Task: estimate the rev-vdW-DF2 result for a freestanding sheet of molysite (FeCl3) (1 monolayer) (remark: not the ground state).
Answer: ionization potential 7.4 eV

Q: What does DFT-LDA give for the (100) face of Pb5S4Se [C2/m] (18.5 Å thick)?
A: The ionization potential is 4.8 eV.

Q: What does HSE06 hybrid DFT give for the (010) face of HfTiO4 [Pc] (10.5 Å thick)?
A: The ionization potential is 9.0 eV.

Q: What does HSE06@PBE give for a freestanding sheet of Sn4S5Se3 [Pm] (layer count 2) (remark: doubtful)?
A: The ionization potential is 6.5 eV.

Task: estimate the DFT (PBEsol) result for the (110) face of TiSnS4 [Imma] (5.0 Å thick).
Answer: ionization potential 6.0 eV

Task: estimate the HSEsol result for the (100) face of SnSi2 [I41/amd] (4.1 Å layer with hydrogen surface passivation).
Answer: ionization potential 5.2 eV

Q: What does DFT (PBE) give for the (11-20) face of ZnGeN2 [R3m] (8.1 Å thick)?
A: The ionization potential is 5.5 eV.

Task: estimate the revPBE result for the (001) surface of rock-salt SnTe [Fm-3m] (12.6 Å film) (remark: doubtful: the k-points may have missed a band edge, or a crossing of bands).
Answer: ionization potential 4.0 eV

Q: What does HSE06@PBE give for the (010) face of monoclinic KO3Cl [P21/m] (11.2 Å thick)?
A: The ionization potential is 7.8 eV.

Experiment gives ZrSe2 (P-3m1) an ionisation energy of 6.12 eV (single crystal, (001) face, photoemission).
Task: estimate the DFT-LDA result for the (100) surface of ZrSe2 [P21/c] (12.8 Å film).
Answer: ionization potential 5.7 eV

Task: estimate the DFT (PBEsol) result for the (110) face of cubic BP (8.0 Å thick).
Answer: ionization potential 5.7 eV

Q: What does DFT (PBEsol) give for a freestanding sheet of BN?
A: The ionization potential is 5.9 eV.

Task: estimate the DFT-LDA result for a freestanding sheet of WMoS2Se2 [Pm] (layer count 2).
Answer: ionization potential 5.4 eV

Q: What does DFT-LDA give for the (11-20) face of SrCdZnAs2 [P3m1] (8.6 Å thick)?
A: The ionization potential is 4.2 eV.

Q: What does MS2 give for a sheet of SnPtS4 [C2/m] (3 layers)?
A: The ionization potential is 6.3 eV.

Q: What does PBE+D3(BJ) give for a freestanding sheet of WMoSe4 [Pmmn] (1 monolayer)?
A: The ionization potential is 5.2 eV.

Q: What does DFT-LDA give for the (11-20) face of Al2PAs [R3m] (5.9 Å thick)?
A: The ionization potential is 5.6 eV.

Task: estimate the HSE06@PBE result for the (010) face of Li3AuS2 [Ibam] (5.6 Å thick).
Answer: ionization potential 4.8 eV

Task: estimate the rVV10 result for a freestanding sheet of Ge2SbInS5 [P3m1] (1 monolayer) (remark: doubtful).
Answer: ionization potential 5.8 eV

Q: What does r2SCAN meta-GGA give for a freestanding sheet of Ge2S3Se (remark: doubtful)?
A: The ionization potential is 6.2 eV.

Task: estimate the LAK result for a sheet of AlInGa4Se6 (remark: doubtful).
Answer: ionization potential 6.1 eV

Task: estimate the DFT (PBE) result for a V(O)^× center (next to 1 Sn and 3 Zn) in a sheet of Sn2ZnO3 (36-atom host supercell) (remark: doubtful).
Answer: ionization potential 4.7 eV

As measured, PbTe (Fm-3m) has an ionisation energy of 5 eV (sum of gap and electron affinity).
Task: estimate the TPSS result for the (001) face of rock-salt PbTe [Fm-3m] (9.7 Å thick).
Answer: ionization potential 4.5 eV

Q: What does HSE06@PBE give for a freestanding sheet of W4S5Se3 [Cm] (layer count 2) (remark: doubtful)?
A: The ionization potential is 4.7 eV.

Q: What does r2SCAN+rVV10 give for a freestanding sheet of SnGeSeS?
A: The ionization potential is 4.9 eV.

Task: estimate the DFT (PBE) result for a freestanding sheet of GeBi2Te4.
Answer: ionization potential 5.2 eV

Q: What does r2SCAN meta-GGA give for the (11-20) face of InGa3AlP5 [R3m] (7.8 Å thick)?
A: The ionization potential is 5.7 eV.

Q: What does vdW-DF-cx give for a freestanding sheet of InTe [R3m] (layer count 3) (remark: doubtful)?
A: The ionization potential is 4.9 eV.

Q: What does DFT (PBEsol) give for a S(Sn)^× center in a sheet of SnS2 (36-atom host supercell)?
A: The ionization potential is 6.7 eV.

Task: estimate the HSE06@PBE result for the (11-20) face of Cd2SeTe [P3m1] (11.1 Å thick).
Answer: ionization potential 5.9 eV

Q: What does rev-vdW-DF2 give for a sheet of InCr3O4Cl4 [Fmm2] (1 layer) (remark: doubtful)?
A: The ionization potential is 5.8 eV.

Task: estimate the DFT (PBE) result for the (11-20) surface of ZnCd2Se2Te [P3m1] (6.6 Å film).
Answer: ionization potential 5.5 eV